Compound, Symmetry, System, lab value, Functional, Result
hexagonal Tl3MnO4, #173, -, -, r2SCAN+U+rVV10, largest atomic moment 1.55 μB; magnetisation 0.15 T; lead of parallel spins over the best other order 0.9 meV per magnetic atom
triclinic Mg3TaO5, #1, -, -, r2SCAN, volume 10.3 Å³ per atom
orthorhombic SrFeO(BO3), #62, -, -, r2SCAN+U+rVV10, shear modulus 56.1 GPa; Young's modulus 147 GPa
orthorhombic potassium ferrite (KFeO2), #61, -, ordered moment 3.91 μB (for Fe), r2SCAN, largest atomic moment 3.50 μB; magnetisation 0.00 T; lead of parallel spins over the best other order -449 meV per magnetic atom
tetragonal Mn3Ni, #115, -, -, "r2SCAN, by a search for non-collinear orders", net moment with spins free to turn 0.00 μB per formula unit
orthorhombic Sr3ZrSe5, #51, -, -, r2SCAN, volume 31.9 Å³ per atom
tetragonal YSbSe, #129, -, -, r2SCAN+D4, formation energy -1.55 eV per atom
trigonal CaLa3Mg5, #164, -, -, r2SCAN, density 3.51 g/cm³; energy above competing phases 14 meV/atom; cohesive energy 2.61 eV/atom; states at Fermi level 0.82 per eV per atom
triclinic Fe3Ti2SiO10, #1, -, -, r2SCAN+U, formation energy -2.46 eV per atom
triclinic Mg4TiN4, #2, -, -, r2SCAN, calculated band gap 2.23 eV
SrB4O7, P21212, -, -, G0W0 with the Bethe-Salpeter equation (from r2SCAN), energy of the lowest direct exciton by G0W0 and the Bethe-Salpeter equation 10.07 eV; calculated binding energy of the exciton that the optical gap counts 1.21 eV
monoclinic YSn2TaN4, #15, -, -, r2SCAN+rVV10, volume 17.0 Å³ per atom
monoclinic ferric oxide (Fe2O3), #12, -, Fe2O3 (R-3c): density 5.1 g/cm³ (293 K), HSE06, density 4.89 g/cm³; energy above competing phases 31 meV/atom
NaAgF2, R-3m, -, -, DD-r2SCANH with spin-orbit coupling, calculated band gap 5.70 eV
rhombohedral FeSc2RuTe6, #148, -, -, r2SCAN+rVV10, net magnetic moment 0.00 μB per atom
tetragonal Ba2Sr2Mn2TaSbO11F, #80, -, -, r2SCAN, density 6.59 g/cm³; energy above competing phases 41 meV/atom; cohesive energy 5.64 eV/atom
monoclinic Zn2O, #6, -, -, r2SCAN, calculated band gap 0.00 eV
cubic FeBe2, #227, -, -, r2SCAN, tensile strain at the peak stress 28 %; ideal tensile strength along a cube axis 42.7 GPa
triclinic BaAg2Te2O8, #1, -, -, r2SCAN, net magnetic moment 0.00 μB per atom
orthorhombic FeSnAs, #31, -, -, r2SCAN+rVV10, density 7.40 g/cm³; energy above competing phases 126 meV/atom; cohesive energy 3.78 eV/atom; states at Fermi level 0.20 per eV per atom
monoclinic strontium hafnium sulfide (SrHfS3), #12, -, -, r2SCAN+rVV10, density 4.98 g/cm³; cohesive energy 5.52 eV/atom
Zr3Cu5, P21, -, -, r2SCAN, formation energy -0.13 eV per atom
tetragonal Ag2Th2N2TeSe, #129, (104) facet, -, r2SCAN, surface energy 0.73 J/m²
orthorhombic Rh2IrSn, #59, -, -, r2SCAN, volume 15.2 Å³ per atom
AlGe5, Cmcm, -, -, r2SCAN, volume 22.1 Å³ per atom
Zr2Re2OsZn, Cmcm, -, -, r2SCAN, net magnetic moment 0.00 μB per atom
monoclinic BaGe2O4, #14, -, -, r2SCAN, formation energy -2.12 eV per atom
tetragonal Ba2CrMn2P2O2, #119, -, -, r2SCAN, volume 18.3 Å³ per atom
monoclinic Pt2IrO6, #12, -, -, r2SCAN, volume 11.1 Å³ per atom
FeCoSi, P-62m, -, -, r2SCAN, density 6.96 g/cm³; energy above competing phases 109 meV/atom; cohesive energy 4.97 eV/atom; states at Fermi level 0.35 per eV per atom
LaBiFe4O9, Pmc21, -, -, r2SCAN+U, largest atomic moment 3.92 μB; magnetisation 0.00 T; lead of parallel spins over the best other order -210.2 meV per magnetic atom
rhombohedral K2CaY2Te5, #160, (11-20) facet, -, r2SCAN+rVV10, surface energy 0.65 J/m²